DFT results

## BaSn in Cmcm, orthorhombic
PBE results
average DOS within approximately ±0.2 eV of the Fermi level: 0.377 states/eV per atom
mean Fermi speed: 3.358 10⁵ m/s

## AlCu in P63/mmc
vdW-DF-cx results
average DOS within approximately ±0.2 eV of the Fermi level: 0.245 states/eV per atom
mean Fermi speed: 7.881 10⁵ m/s

## NbSiC2 in P3m1, trigonal
PBEsol results
remark: doubtful: the average over energy may be far from the value at the Fermi level itself, and can even change the other way
average DOS within approximately ±0.2 eV of the Fermi level: 0.592 states/eV per atom

## rock-salt TiN in Fm-3m, +2% uniaxial strain along [111], other dimensions held
PBEsol results
average DOS within approximately ±0.2 eV of the Fermi level: 0.415 states/eV per atom
mean Fermi speed: 7.115 10⁵ m/s
intraband plasma frequency ω_p (isotropic average): 7.758 eV
Drude plasma frequency for light polarized in the basal plane: 7.835 eV
Drude plasma energy ħω_p along the c axis: 7.603 eV
orientation-averaged ρλ product: 6.049 10⁻¹⁶ Ω m²
expt.: unstrained TiN (Fm-3m): plasma energy = 7 eV

## TiRuCN in P4/mmm, tetragonal, on the lattice of TiHfCN
WC results
average DOS within approximately ±0.2 eV of the Fermi level: 0.834 states/eV per atom
mean Fermi speed: 2.971 10⁵ m/s
spin polarisation near the Fermi level: -35.17 %
largest local magnetic moment (spin contribution): 0.773 Bohr magnetons

## YS in Fm-3m, cubic, on the lattice of YSe
PBE results
average DOS within approximately ±0.2 eV of the Fermi level: 0.548 states/eV per atom
mean Fermi speed: 7.424 10⁵ m/s
VRH shear modulus G: 28.47 GPa
VRH Young's modulus: 72.04 GPa
C11: 119.5 GPa
C12: 16.92 GPa
expt.: YS (Fm-3m): shear modulus = 48.9 GPa (from the elastic constants, on a single crystal); unstrained YS (Fm-3m): Young's modulus = 125.5 GPa (single crystal, isotropic average of ultrasonic single-crystal elastic constants), C11 = 250 GPa, C12 = 20 GPa

## α-Zr, at 1.5 GPa
PBEsol results
average DOS within approximately ±0.2 eV of the Fermi level: 1.016 states/eV per atom
mean Fermi speed: 3.388 10⁵ m/s
VRH shear modulus G: 30.97 GPa
VRH Young's modulus: 84.49 GPa
C11: 148.2 GPa
C12: 75.18 GPa
expt.: Zr (alpha, hcp, P63/mmc) at ambient pressure: C11 = 143.5 GPa (single crystal, 292.85 K, adiabatic); Zr (hexagonal, P63/mmc) at ambient pressure: shear modulus = 33 GPa, Young's modulus = 94.5 GPa (298 K), C12 = 73 GPa (single crystal, 298 K)

## Zr2TiN in P63/mmc, hexagonal
PBEsol results
average DOS within approximately ±0.2 eV of the Fermi level: 0.900 states/eV per atom
VRH shear modulus G: 69.99 GPa
VRH Young's modulus: 180.1 GPa
C11: 256.8 GPa
C12: 112.7 GPa
C13: 69.71 GPa